First-principles data

Task: estimate the GLLB-SC result for the (110) facet of 3C-SiC (9.3 Å film, hydrogen-capped).
Answer: theoretical smallest valence-to-conduction band gap at the same k-point 3.472 eV
In experiments on bulk SiC (3C, F-43m), the smallest direct gap is 5.8 eV (X5v-X1c critical point transition, assigned with band calculation, reflectivity).

Task: estimate the DFT-HSE06 result for the (11-20) facet of Y2ScAlN4 (R3m) (8.2 Å film).
Answer: electron affinity (EA) 2.00 eV

Task: estimate the DFT-PBEsol result for In2GaAlSb4 (Cm).
Answer: mean atomic volume 31.6 Å3/atom

Task: estimate the PET-OMat-S+D3(BJ) (machine-learned potential) result for a Sn-for-As substitution (next to 4 Ga) in Ga5AlP3As3 (P1) (1 in 9).
Answer: substitution energy 1.71 eV

Q: What does DFT-PBEsol give for Ba2ZrTiO6 (P4mm) (remark: doubtful)?
A: The hole effective mass (harmonic mean over directions) is 1.237 m_0.

Q: What does DFT-PBEsol give for a Ba-for-K substitution in cubic KTaO3 (25% Ba) (remark: doubtful)?
A: The total spin moment m_s of the cell is 0.250 μB and the highest spin moment of any atom is 0.025 μB.

Q: What does DFT-PBEsol give for C (Fd-3m)?
A: The mean atomic volume is 5.6 Å3/atom.
Experiment gives it a volume of 5.67 Å³/atom (323 K, diffraction).

Task: estimate the revPBE result for a slab model of the (100) surface of Ba4Sr (about 11 Å thick ({210} on the underlying cubic axes), with La for the outermost Ba).
Answer: work function 1.19 eV

Task: estimate the DFT-PBEsol result for hexagonal close-packed Ru.
Answer: density of states within about 0.2 eV of the Fermi energy 0.768 states/eV per atom and mean Fermi speed 6.998 10⁵ m/s

Q: What does DFT-PBE give for the (100) facet of MgGeO3 (C2/m) (18.5 Å film) (remark: doubtful: it includes the strain energy of another functional's geometry)?
A: The surface formation energy is 0.21 J m⁻².

Q: What does PBE+D3(BJ) give for a B-for-Si substitution (site 2 of 2) in GeSi5N8 (I-4) (1 in 10) (remark: doubtful: it includes the strain energy of another functional's geometry)?
A: The substitution energy is 2.78 eV.

Task: estimate the DFT-PBE result for the (111) facet of diamond-cubic Ge (Fd-3m) (10.0 Å film, hydrogen-capped).
Answer: electron affinity (EA) 4.19 eV

Task: estimate the DFT-r2SCAN result for an As-for-P substitution in Na4HgP2 (R-3m) (1 in 8).
Answer: lattice constant a 4.980 angstrom, lattice parameter c 25.63 angstrom, average distance from the dopant site to its nearest neighbor 2.482 angstrom and ΔV/V (per-atom volumes) 1.003 %

Q: What does DFT (LDA) give for the (110) facet of PtNiGa2 (P4/mmm) (4.2 Å film)?
A: The work function is 5.14 eV.

Task: estimate the PET-MAD-S 1.6 (machine-learned potential) result for InGa3As2Sb2 (P3m1) (remark: doubtful: the cell and its end members may not have kept one structure).
Answer: formation energy referenced to the P3m1 phases of Ga2AsSb and In2AsSb 37.79 meV/atom

Task: estimate the PBE0@PBE result for the (110) surface of NaH (Fm-3m) (5.1 Å film).
Answer: theoretical bandgap 3.89 eV